Task: estimate the PBEsol result for Li₂CdSrH₆ (No. 123) (remark: without LO-TO splitting).
Answer: highest phonon wavenumber at q = 0 (without LO–TO splitting) 1579 cm⁻¹

Task: estimate the PBE+D3(BJ) result for tetradymite-type Sb₂SeTe₂ ((0001) biaxial strain, ε∥ = +2.25%, ε⊥ = 0) (remark: without LO-TO splitting).
Answer: highest phonon wavenumber at q = 0 (without LO–TO splitting) 172 cm⁻¹
Experiment gives unstrained Sb2SeTe2 (rhombohedral tetradymite-type, R-3m) a highest zone-centre phonon of 168 cm⁻¹ (300 K, polarised micro-Raman).

Q: What does r2SCAN give for K₂WO₄ (No. 12) (ε_biax = +1.6% in the (001) plane) (remark: without LO-TO splitting)?
A: The highest phonon wavenumber at q = 0 (without LO–TO splitting) is 938 cm⁻¹.
Experimentally, unstrained K2WO4 (C2/m) has a highest zone-centre phonon of 927 cm⁻¹ (powder, Raman spectroscopy).

Q: What does non-SCC DFTB (tight binding) give for 2H-SiC (P63mc) (+1.5% biaxial strain in the (0001) plane) (remark: without LO-TO splitting)?
A: The highest phonon wavenumber at q = 0 (without LO–TO splitting) is 755 cm⁻¹.
When unstrained SiC (3-layer polytype, F-43m) is measured, the highest zone-centre phonon is 795 cm⁻¹ (Raman).

Q: What does PBE give for La₂BiF₂Cl (No. 99) (remark: without LO-TO splitting)?
A: The highest phonon wavenumber at q = 0 (without LO–TO splitting) is 258 cm⁻¹.

Task: estimate the r2SCAN+rVV10 result for TiS2 (P-3m1) (+1.2% biaxial strain in the (0001) plane) (remark: without LO-TO splitting).
Answer: highest phonon wavenumber at q = 0 (without LO–TO splitting) 369 cm⁻¹

Task: estimate the r2SCAN+rVV10 result for moncheite (PtTe₂) (remark: without LO-TO splitting).
Answer: highest phonon wavenumber at q = 0 (without LO–TO splitting) 169 cm⁻¹

Task: estimate the PET-OMat-S (machine-learned potential) result for NaRu3Si2 (P6/mmm) (remark: without LO-TO splitting).
Answer: highest phonon wavenumber at q = 0 (without LO–TO splitting) 425 cm⁻¹